Calculated properties

* AlBN2 in P-4m2, +3.6% shear strain between [100] and [001]: hybrid DFT (HSE06) calculated smallest direct gap 4.374 eV
* CaCl2, sheet, -3% uniaxial strain in its plane, at right angles to a shortest lattice vector: DFT (LDA) calculated smallest direct gap 5.822 eV
* ordered BaSnSe1.5S0.5 in I4/mmm, at 1 GPa: hybrid DFT (HSE06) calculated smallest direct gap 0.664 eV
* ordered In0.5Ga0.25Al0.25N in Pm: PBE+D3(BJ) calculated smallest direct gap 0.816 eV
* ordered Sn0.25Ge0.125Si0.625 in Pm, +1.5% biaxial strain in the (100) plane: B3PW91 calculated smallest direct gap 0.988 eV
* ordered Mg0.6Zn0.4O in R-3m, +3% uniaxial strain along [0001], other dimensions held: DFT (PBE) calculated smallest direct gap 1.996 eV
* wurtzite gallium nitride in P63mc, +1.5% biaxial strain in the (0001) plane: HSE06@PBE calculated smallest direct gap 3.005 eV [experiment: unstrained GaN (P63mc): band gap 3.36 eV (bulk)]
* altaite (lead telluride): PBEsol0 calculated smallest direct gap 1.362 eV [experiment: smallest direct gap 0.32 eV (rocksalt, 300 K)]
* zinc blende ZnS, at 4 GPa: HSE06@PBE calculated smallest direct gap 3.418 eV [experiment: ZnS (cubic, F-43m) at ambient pressure: band gap 3.68 eV (298 K)]
* Ge2Y2Te5 in P-3m1: hybrid DFT (HSE06) calculated smallest direct gap 1.260 eV
* gallium(II) sulfide (GaS) in P-6m2: HSE06@PBE calculated smallest direct gap 2.506 eV [experiment: GaS (P63/mmc): smallest direct gap 3.05 eV]
* monoclinic sodium hydroxide, -1% uniaxial strain along [100]: HSE06@PBE calculated smallest direct gap 4.610 eV
* RbMgHBr2 in Pmmm: PBEsol0 calculated smallest direct gap 5.950 eV
* RuIn3 in P42/mnm, -3% uniaxial strain along [110]: HSE06@PBE calculated smallest direct gap 0.881 eV
* ordered Ga0.5Al0.5N in P3m1: MS2 calculated smallest direct gap 2.772 eV
* Pb2SnS3 in P-3m1: hybrid DFT (HSE06) calculated smallest direct gap 0.324 eV
* cesium cadmium chloride (CsCdCl3) in Pm-3m, on the lattice of CsCdBr3: hybrid DFT (HSE06) calculated smallest direct gap 3.011 eV [experiment: unstrained CsCdCl3 (P63/mmc): optical gap 4.75 eV (optical absorption)]
* germanium monosulfide (GeS) in Fm-3m, on the lattice of GeSe: hybrid DFT (HSE06) calculated smallest direct gap 0.627 eV [experiment: unstrained GeS (Pnma): smallest direct gap 1.59 eV (single crystal, 295 K, photoreflectance)]
* zinc fluoride (ZnF2) in Fm-3m: HSE06@PBE calculated smallest direct gap 6.809 eV [experiment: ZnF2 (P42/mnm): band gap 7.0 eV]
* BiSbTe3, 2D form, +0.5% biaxial strain in its plane: DFT (PBE) calculated smallest direct gap 1.069 eV
* ordered InSe0.75S0.25 in P-6m2: PBE+D3 calculated smallest direct gap 0.317 eV
* ilmenite NaSbO3 in R-3, +1.2% biaxial strain in the (0001) plane: revPBE calculated smallest direct gap 2.169 eV [experiment: unstrained NaSbO3 (ilmenite, R-3): band gap 3.6 eV]
* half-Heusler YNiBi in F-43m: DFT (LDA) calculated smallest direct gap 0.900 eV
* W2TeO9 in P4/mmm: hybrid DFT (HSE06) calculated smallest direct gap 2.549 eV